Simulation summary

MoAgNi2 in Pmm2 by DFT (PBEsol) => volume 13 Å³ per atom
Ti2SSeTe2 in Pm, #6 by rSCAN => calculated band gap 0.0 eV
RbCdCl3 (rubidium cadmium chloride) in P6_3/mmc, #194, under biaxial strain of +0.75% in the (10-10) plane by r2SCAN meta-GGA => energy relative to the unstrained cell 0.365 meV/atom, mean in-plane stress, positive in tension 0.264 GPa
InAl4N5 in R3m by DD-PBE0 => calculated band gap 2.9 eV; vs experiment: Al0.8In0.2N (alloy, P63mc): band gap = 4.24 eV (film, along c, 300 K, spectroscopic ellipsometry)
IrLuSi3 in I4mm, #107 by LDA (VWN) => density of states within about 0.2 eV of the Fermi level 0.265 states/eV per atom
Mg2LaNbO6 in I4/m by DFT-LDA => calculated smallest direct gap 1.528 eV
SrSb2O4 in C2/m, #12 by r2SCAN+D3(BJ) => lowest optical phonon at the zone centre (negative if imaginary) 38.44 cm⁻¹
Ti4TaWAl6 in C2/m by DFT (PBEsol) => volume 16 Å³ per atom
AuPtCa2P2 in P-6m2, #187 by optPBE-vdW => density of states within about 0.2 eV of the Fermi level 0.315 states/eV per atom, shear modulus (Hill average) 33.85 GPa, Young's modulus (Hill average) 88.89 GPa, elastic constant C11 166.0 GPa, elastic constant C12 99.11 GPa, elastic constant C13 35.47 GPa
Sr2CuO3 in Immm, -1.2% biaxial strain in the (001) plane by DFT (PBEsol) => lowest optical phonon at the zone centre (negative if imaginary) 119.7 cm⁻¹
YFI2 in P6_3/mmc, #194 by r2SCAN+D3(BJ) => volume 28 Å³ per atom
Sn3In7 in C2/m, #12 by HSEsol => volume 26 Å³ per atom
AlGa3P3N in Pmm2, #25 by rVV10 => density of states within about 0.4 eV of the Fermi level 0.019 states/eV per atom
CdSnS2 in P-3m1, #164, lattice parameters set to SnHgS2 values by TM => calculated band gap 0.0 eV
TlLi2PO4 in I-42m, #121 by r2SCAN meta-GGA => static dielectric constant 13
Al4SiGe3P4 in Cm, +2% biaxial strain in the (001) plane by MACE-MPA-0+D3(BJ) (machine-learned potential) => energy relative to the unstrained cell 8.513 meV/atom, mean in-plane stress, positive in tension 3.200 GPa